DFT results

Compound	Symmetry	Case	experiment	Method	Remark	Mean atomic volume [A^3/atom]
AuGeTe<sub>4</sub>	#12	-2.4% (010) biaxial strain	-	GGA-PBEsol	-	25
MgNa<sub>2</sub>PbSe<sub>4</sub>	#82	at 1 GPa	-	r²SCAN	-	28
GeYZn<sub>2</sub>	#123	-	-	HSE	-	19
Ga<sub>2</sub>Sr	#191	-	-	r²SCAN	-	26
N<sub>2</sub>Y<sub>3</sub>	#164	-	-	HSEsol+SOC	-	18
Cs<sub>2</sub>Pd<sub>2</sub>PtSe<sub>4</sub>	#69	+0.75% (010) biaxial strain	-	MACE-MPA-0 (machine-learned potential)	-	31
Sr2CaSnTe2Se2	P2/m	-	-	MACE-MPA-0 (machine-learned potential)	-	33
orthorhombic LaO<sub>4</sub>Ta	-	-	volume = 13.72 Å³/atom (diffraction)	r2SCAN+SOC	-	14
Ta<sub>3</sub>Tl	#123	at 4.5 GPa	-	r2SCAN+rVV10+SOC	-	18
KSTl	#156	-	-	GGA-PBEsol	-	31
Al<sub>2</sub>C<sub>4</sub>Ta<sub>3</sub>Ti<sub>3</sub>	#156	-	-	PET-MAD-S 1.6 (machine-learned potential)	-	13
GaMnNb	#107	-	-	r²SCAN	doubtful: it relaxed to a cell whose proportions differ from the given one's by over 8%	15
Cs<sub>2</sub>I<sub>4</sub>Se	#139	-	-	TM	-	50
ordered InGaS<sub>2.5</sub>Se<sub>0.5</sub>	#5	-	-	HSE	-	21
AuBaF<sub>6</sub>K	#5	-	-	r2SCAN+D3(BJ)	-	19
InLuMgSc	#216	-	-	SG4	-	23
BeTe<sub>2</sub>Zn	#160	+1.2% (0001) biaxial strain	-	r²SCAN	-	26
In<sub>2</sub>NaSbTe<sub>2</sub>	#119	-	-	rev-vdW-DF2	-	38
AlCuMg	#74	at 10 GPa	-	r2SCAN+D3(BJ)-ATM	-	14
Al<sub>4</sub>O<sub>2</sub>Se<sub>3</sub>	#12	-	-	HSE	-	16
MgGa4O7	C2/c	at 6 GPa	-	MACE-MPA-0+D3(BJ) (machine-learned potential)	-	12
BeHg<sub>3</sub>S<sub>4</sub>	#121	-	-	r²SCAN	-	22
Hg<sub>2</sub>Se<sub>3</sub>Zn	#8	-	-	PET-OMAD-S (machine-learned potential)	-	27
ZrS2	P63mc	-	-	r2SCAN+D3(BJ)	-	23